DFT results

formula & symmetry & case & method & remark & result & experiment \\
\hline
chalcopyrite ZnSnAs2 & I-42d & - & PBE0 & - & theoretical minimum direct band gap 1.24 eV & band gap 0.73 eV \\
rhombohedral Bi$_2$Se$_3$ & - & - & r2SCAN+rVV10 & - & cohesive energy 3.08 eV per atom & cohesive energy 2.62 eV per atom (heats of formation) \\
Ba$_4$B$_{11}$O$_{20}$F & Cmc2$_1$, No. 36 & - & optB86b-vdW & - & E$_f$ -2.83 eV per atom & - \\
Bi$_7$O$_5$F$_{11}$ & C2, No. 5 & based on the r2SCAN crystal structure & HISS & - & theoretical VBM–CBM gap 5.89 eV & band gap 4.05 eV (UV-vis diffuse reflectance) \\
SrGa$_2$S$_4$ & Fddd, No. 70 & - & DFT-HSE06 & - & E$_f$ -1.32 eV per atom & - \\
CsCl-type TlBr & - & - & MS2 & - & lattice parameter a 3.962 Å & a = 3.97 Å (cubic) \\
anduoite (RuAs$_2$) & - & based on the r2SCAN crystal structure & G0W0 from HSE06 & - & theoretical VBM–CBM gap 1.04 eV & band gap 0.69 eV (powder, temperature-dependent resistivity) \\
PtHg & P4/mmm & - & SCAN & - & E$_f$ 0.07 eV per atom & - \\
Ti$_3$GeC$_2$ & P6$_3$/mmc, No. 194 & - & DFT-HSE06 & - & E$_f$ -0.96 eV per atom & - \\
ferruccite (NaBF$_4$) & Cmcm, No. 63 & - & optB88-vdW & - & lattice parameter a 6.788 Å; unit cell dimension b 6.140 Å; length of lattice vector c 6.794 Å & a = 6.837, b = 6.262, c = 6.792 Å (diffraction, on the paper's own axes) \\
NbIr & P4/mmm & - & DFT-r2SCAN & - & E$_f$ -0.59 eV per atom & - \\
Pd$_2$Al & Pnma, No. 62 & - & MACE-MPA-0 (a learned potential that was trained on PBE), at its own relaxed structure and not DFT's & - & E$_f$ -0.83 eV per atom & - \\
diamond-cubic Ge & - & based on the r2SCAN crystal structure & G0W0 from r2SCAN & - & theoretical minimum direct band gap 0.77 eV & - \\
Au & Fm$\bar{3}$m, No. 225 & - & rVV10 & - & polycrystalline shear modulus G 16.7 GPa; aggregate Young's modulus 48.1 GPa; ν$_{iso}$ 0.440; elastic constant C$_{11}$ 145 GPa; elastic constant C$_{12}$ 126 GPa; elastic constant C$_{13}$ 126 GPa & shear modulus 27 GPa (polycrystal, pure, annealed), Young's modulus 80 GPa (fcc, 293 K), Poisson's ratio 0.42 (hard drawn), C11 191 GPa (cubic, 298 K), C12 157 GPa (single crystal, 298 K, adiabatic) \\
tetragonal spinel LiZnNbO4 & P4322 & - & r2SCAN0 & - & lattice parameter a 6.043 Å; length of lattice vector c 8.326 Å & a = 6.082, c = 8.382 Å (293 K, diffraction) \\
zinc-blende CuI & - & - & r2SCANh & - & E$_f$ -0.30 eV per atom & formation enthalpy -67.8 kJ/mol (marshite, 298 K) \\
CsOH & Cmc2$_1$, No. 36 & - & DFT-PBEsol & - & E$_f$ -1.36 eV per atom & CsOH (Cmcm): formation enthalpy -101.3 kcal/mol, or -1.464 eV/atom \\
AuCu3-type UAl$_3$ & - & - & r2SCAN0 & - & E$_f$ -0.65 eV per atom & formation enthalpy -114.2 kJ/mol, or -0.2959 eV/atom (cubic, 298 K) \\
Zr$_5$Sn$_3$ & P6$_3$/mcm, No. 193 & - & B3LYP & - & E$_f$ -0.51 eV per atom & formation enthalpy -569.6 kJ/mol (direct synthesis calorimetry) \\
delafossite AgInO2 & R-3m & - & PBE0 & - & lattice parameter a 3.294 Å; length of lattice vector c 18.886 Å & a = 3.277, c = 18.878 Å (diffraction) \\
α-V$_2$C & - & - & AM05 & - & lattice parameter a 4.508 Å; unit cell dimension b 5.665 Å; length of lattice vector c 4.974 Å & a = 4.567, b = 5.744, c = 5.026 Å (diffraction, on the paper's own axes) \\
zinc-blende CuCl & - & - & optB86b-vdW & - & elastic constant C$_{33}$ 61.9 GPa; elastic constant C$_{44}$ 10.0 GPa; elastic constant C$_{66}$ 10.0 GPa & C44 13.6 GPa (cubic, single crystal, 298 K) \\
ZrGeTe4 & Cmc21 & - & SCAN & - & cell volume per atom 30.7 Å³/atom & volume 29.04 Å³/atom (150 K, diffraction) \\
RhAs3 & Im-3 & - & vdW-DF2 & - & cell volume per atom 21.9 Å³/atom & volume 18.86 Å³/atom (diffraction) \\
KSb & P2$_1$/c, No. 14 & based on the r²SCAN-rVV10 crystal structure & DFT-HSE06 & - & theoretical minimum direct band gap 1.25 eV & band gap 0.9 eV \\
KSbSe$_2$ & P$\bar{1}$, No. 2 & - & r2SCAN+rVV10 & - & cohesive energy 3.09 eV per atom & - \\
double perovskite Ba$_2$NiWO$_6$ & - & - & DFT-r2SCAN & - & lattice parameter a 8.073 Å & a = 8.064 Å (diffraction) \\
orthorhombic CsPbBr$_3$ & Pnma, No. 62 & - & HSE06+D3 & - & incompressibility 19 GPa & bulk modulus 15.5 GPa \\
NaBa$_4$Sb$_3$O$_{12}$ & Im$\bar{3}$m, No. 229 & - & DFT-PBE & - & cell volume per atom 14.8 Å³/atom & volume 14.18 Å³/atom (298 K, diffraction) \\
Cu$_3$CdTi$_4$O$_{12}$ & Im$\bar{3}$, No. 204 & - & r2SCANh & - & E$_f$ -2.38 eV per atom & - \\
cubic CeO$_2$ & - & - & revPBE & of the electrons alone, at long wavelengths & RI 2.82; Δn 0.000 & refractive index 2.2 (fluorite, infrared) \\
alpha-NbO$_2$ & I4$_1$/a, No. 88 & - & vdW-DF2 & - & theoretical VBM–CBM gap 0.49 eV & band gap 0.88 eV \\